Computed values

crystal & space group & system & functional & remark & result & experiment \\
\hline
α-PbO2-type GeO₂ & - & B substituting for Ge, 1 in 8 & vdW-DF2 & - & ΔE_sub 1.08 eV & - \\
akimotoite (MgSiO3) & R-3 & Ga substituting for Si, 1 in 8 & GGA-PBEsol & - & total magnetic moment per cell 1 μ_B; largest atomic spin magnetic moment 0.089 μ_B & - \\
Y₈Ge₃TeSe₄ & R3̄m & neutral B interstitial defect, 32-atom cell, from the pure elements & r2SCAN+rVV10 & - & formation energy 2.35 eV & - \\
CoVO₄ & Cmcm & - & GGA-PBEsol & - & lattice constant a 5.403 Å; unit cell dimension b 8.136 Å; lattice parameter c 5.746 Å & - \\
V₃Te₂Se₄ & Cm & - & MACE-MPA-0 (machine-learned potential) & doubtful: it includes the strain energy of another functional's geometry & mixing enthalpy with respect to C2/m VTe₂ and C2/m VSe₂ -8.424 meV atom⁻¹ & - \\
TiNi2Cu & Pmmn & (100) surface, 8.3 Å film & r²SCAN & - & work function Φ 4.65 eV & - \\
ScNi₂Zn & P4/mmm & (110) slab, 11.0 Å film & TM & doubtful: it includes the strain energy of another functional's geometry & surface energy per unit area 1.65 J/m^2 & - \\
Mg2Sc2Ag3Zn & P-4m2 & neutral Sc vacancy, 32-atom cell, from the pure elements & r²SCAN & - & formation energy 2.19 eV & - \\
V3Cu2 & I4/mmm & - & HSE & - & calculated band gap 0.00 eV & - \\
Y₂ZrSb₃ & I4/mmm & - & GGA-PBEsol & - & volume per atom 26.9 Å³ per atom & - \\
Ta₃Mo & Fm3̄m & neutral Mo on the Ta site (next to 4 Mo and 4 Ta), 32-atom cell, Ta-rich & r2SCAN+rVV10 & doubtful: it includes the strain energy of another functional's geometry & formation energy 0.07 eV & - \\
CuAlTe2 & I-42d & - & HSE & - & calculated band gap 2.23 eV & band gap 2.06 eV \\
Bi₃GaO₆ & P2₁/c & (001) slab, 4.1 Å film & GGA-PBEsol & - & average nearest-neighbour interatomic distance 1.994 Å; distance between the top and bottom atomic planes of the slab 4.298 Å; minimum atomic pair distance r_min 1.909 Å & - \\
Fr₂NaInF₆ & Fm3̄m & (110) slab, 9.5 Å film & GGA-PBEsol & - & electron affinity (EA) 2.76 eV & - \\
Ta₄FeCo & I422 & (100) slab, 12.1 Å film & r²SCAN & - & DOS near EF (about ±0.2 eV) 1.039 states/eV per atom & - \\
Sc₂Rh₃Ga & P3̄m1 & neutral Sc vacancy (site 1 of 3), 36-atom cell, from the pure elements & r2SCAN+SOC & doubtful: it includes the strain energy of another functional's geometry & formation energy 3.74 eV & - \\
Ba5P4 & Cmce & (001) surface, 8.3 Å film & HSE12s & - & calculated smallest valence-to-conduction band gap at the same k-point 1.321 eV & - \\
Cu₂HgSiS₄ & Pmn2₁ & Mo substituting for Si, 1 in 4 & PBEsol+DMFT & - & largest long-lived d-shell local moment in the paramagnetic state 1.574 μ_B; maximum short-time (τ = 0) d-shell moment 2.175 μ_B & - \\
VCo₄Al₅ & P4/mmm & (101) slab, 8.3 Å film & r²SCAN & doubtful & net spin moment 0.35 μB per atom & - \\
LaTaN2O & Pmc21 & Ca substituting for La (8-fold site), 1 in 8 & GGA-PBEsol & - & ΔE_sub 2.49 eV & - \\
GaAlNP & Pmn21 & Mn substituting for Al, 25% Mn & PBEsol+DMFT & - & largest long-lived d-shell local moment in the paramagnetic state 4.062 μ_B; maximum short-time (τ = 0) d-shell moment 4.188 μ_B & - \\
FeAlGe & I4mm & - & r²SCAN & - & largest atomic spin magnetic moment 1.310 μ_B & - \\
TiRu₆Si₅ & Cmmm & (010) slab, 18.7 Å film & PET-OMat-S (machine-learned potential) & - & surface energy per unit area 1.55 J/m^2 & - \\
Mg2Cd3STe4 & Cm & (010) surface, 6.7 Å film & WC & - & ionization potential (IP) 5.54 eV & - \\